| compound | space group | case | functional | result | experimental value |
|---|---|---|---|---|---|
| monoclinic Pt-Ag-Cu compound Pt3AgCu4 | P2/m, #10 | - | PBEsol | formation energy -0.1 eV per atom | - |
| Heusler MnRu2Sb | - | - | r2SCAN | bulk modulus 213 GPa | - |
| monoclinic gold silver antimonide AuAg2Sb4 | C2/m, #12 | - | HSE12s | mean atomic volume 25 Å³/atom | - |
| monoclinic HfZrTiNi4As3P | Pm, #6 | -2% (001) biaxial strain | r2SCAN | total energy per atom referenced to zero strain 10.61 meV atom⁻¹; mean biaxial stress (tension positive) -5.649 GPa | - |
| alpha-quartz GeO2 | P3121, #152 | - | PET-MAD-S 1.6 (machine-learned potential) | mean atomic volume 14 Å³/atom | volume 13.53 Å³/atom (diffraction) |
| rhombohedral cobalt platinum iridium silicide Co2Pt5Ir3Si5 | R3m, #160 | - | r²SCAN+rVV10 | computed energy band gap 0.0 eV | - |
| trigonal strontium bismuth oxide SrBi2O6 | P-31m, #162 | uniaxial [11-20] strain of +3%, laterally clamped | r2SCAN | optical transition energy (median) 7.180 eV; total energy per atom referenced to zero strain 7.302 meV atom⁻¹; longitudinal stress in uniaxial tension (+) or compression (−) 5.123 GPa | - |
| o-Ni4B3 | - | under an applied pressure of 6 GPa | r2SCAN | distance from nickel to the furthest atom in its first coordination sphere 2.590 Å; (V − V0)/V0 -2.038 % | - |
| trigonal HfS2O6 | P-3m1, #164 | - | LDA | mean atomic volume 14 Å³/atom | - |
| rhombohedral chromium nickel fluoride CrNiF6 | R-3, #148 | -1% (0001) biaxial strain | LDA+U | maximum local spin moment 1.918 μB | - |
| tetragonal Ni-Li compound Ni3Li | I4/mmm, #139 | - | SevenNet-l3i5 (machine-learned potential) | mean atomic volume 11 Å³/atom | - |
| tetragonal lutetium niobium vanadium oxide Lu2NbVO8 | I-4m2, #119 | - | r2SCAN | hole eff. mass (directional harmonic avg.) 4.881 m0 | - |
| tetragonal barium silver copper fluoride BaAg2CuF8 | I-4, #82 | under an applied pressure of 10 GPa | PBEsol | net magnetization 0.1 μ_B/atom | - |
| CoGe2 | C2/m | +2% biaxial strain in the (001) plane | r2SCAN | mean atomic volume 15 Å³/atom | - |
| monoclinic Ba6SSe3Te2 | C2/m, #12 | -1.6% (100) biaxial strain | PBEsol | mean atomic volume 36 Å³/atom | - |
| orthorhombic Nb-Ta compound Nb11Ta | Cmmm, #65 | - | WC | computed energy band gap 0.0 eV | - |
| rhombohedral sodium rhodium fluoride NaRhF6 | R-3, #148 | - | PBEsol | net magnetization 0.2 μ_B/atom | - |
| orthorhombic magnesium chromium iron boride MgCrFe2B4 | Pmmm, #47 | - | SevenNet-0 (machine-learned potential) | mean atomic volume 9 Å³/atom | - |
| cubic scandium tin tantalum oxide ScSn2TaO6 | Fm-3m, #225 | - | PBEsol | formation energy -2.3 eV per atom | - |
| monoclinic magnesium gallium fluoride MgGaF5 | C2/c, #15 | -3.6% (100) biaxial strain | MACE-MPA-0 (machine-learned potential) | total energy per atom referenced to zero strain 19.39 meV atom⁻¹; mean biaxial stress (tension positive) -7.689 GPa | - |
| monoclinic strontium magnesium niobium oxide Sr2MgNbO6 | C2/m, #12 | -3% (001) biaxial strain | PET-OMat-S (machine-learned potential) | total energy per atom referenced to zero strain 15.23 meV atom⁻¹; mean biaxial stress (tension positive) -6.212 GPa | - |
| tetragonal Rh-Pt-Ru compound RhPt5Ru4 | P4/mmm, #123 | - | PBEsol | formation energy 0.0 eV per atom | - |
| orthorhombic calcium gallium arsenide Ca5Ga2As4 | Cmce, #64 | - | PET-OMat-S (machine-learned potential) | formation energy -0.8 eV per atom | - |
| trigonal Ba-Pb compound BaPb2 | P-3m1, #164 | - | PBEsol+D3(BJ) | formation energy -0.5 eV per atom | - |
| tetragonal Ir2GeB2 | I4/mmm, #139 | - | r2SCAN | D_calc 13.58 g/cm³; ⟨dNN⟩ 2.269 Å; lattice parameter along the a axis 3.156 Å; lattice parameter c 11.75 Å; average of the 8 shortest interatomic distances from the Ge site 2.659 Å | - |
| triclinic C8H5FN4 | P-1, #2 | under an applied pressure of 3 GPa | r²SCAN+D3(BJ) | lattice parameter along the a axis 3.371 Å; b 9.567 Å; lattice parameter c 10.02 Å; D_calc 1.882 g/cm³; ⟨dNN⟩ 1.192 Å; average distance from the F site to its first coordination shell 1.326 Å | - |
| tetragonal ordered PbSe0.5S0.5 | P4/mmm, #123 | +1.5% (001) biaxial strain | MS2 | mean biaxial stress (tension positive) 2.011 GPa | - |
| triclinic Ag2Mo2O7 | - | -2% (100) biaxial strain | HSE06 | computed Eg (direct) 3.436 eV; total energy per atom referenced to zero strain 1.711 meV atom⁻¹; mean biaxial stress (tension positive) -1.057 GPa | unstrained Ag2Mo2O7 (P-1): smallest direct gap 2.71 eV (diffuse reflectance) |
| Sr4Sb2S | I4/mmm | - | vdW-DF2 | mean atomic volume 39 Å³/atom | - |
| hexagonal Mg-Co-Al compound Mg2CoAl | P63/mmc, #194 | - | PET-OMat-S (machine-learned potential) | shear modulus (VRH average) 35.02 GPa; Hill Young's modulus EH 90.31 GPa; stiffness matrix element C11 128.8 GPa; stiffness matrix element C12 67.76 GPa; stiffness matrix element C13 51.84 GPa; stiffness matrix element C33 76.14 GPa | - |
| monoclinic zirconium manganese oxide ZrMnO4 | P21/c, #14 | - | r2SCAN | net magnetization 0.0 μ_B/atom | - |
| trigonal InAlPAs | P3m1, #156 | - | r2SCAN | stiffness matrix element C33 153.0 GPa; stiffness matrix element C44 30.98 GPa; isotropic Poisson ratio (VRH) 0.276; empirically estimated Vickers hardness 5.716 GPa; speed of sound (longitudinal, polycrystalline) 5.360 km s⁻¹; vt (polycrystal) 2.983 km s⁻¹ | - |